Ti$_{5}$CuIn$_{4}$ [P4/mmm]
functional: r2SCAN meta-GGA
V/N: 18.1 A^3/atom

CaSb2 [P21/m]
functional: r²SCAN+rVV10
calculated band-gap energy: 0.00 eV
measured: band gap = 0 eV (a metal, no gap)

Y$_{3}$CoSi$_{3}$ [C2/m]
functional: r2SCAN meta-GGA
V$_{zz}$ at the Co nucleus: -4.99 ×10²¹ V/m²
Co quadrupolar asymmetry parameter η$_{Q}$: 0.83
magnitude of e²qQ/h at the Co site: 50.7 MHz
maximum cobalt nuclear quadrupole resonance (NQR) frequency: 10.1 MHz

V$_{3}$Mo [Fm-3m]
functional: r2SCAN meta-GGA
Drude plasma frequency: 5.11 eV
square root of the mean-square Fermi velocity: 3.20 ×10⁵ m/s
product of resistivity and mean free path: 6.99 ×10⁻¹⁶ Ω m²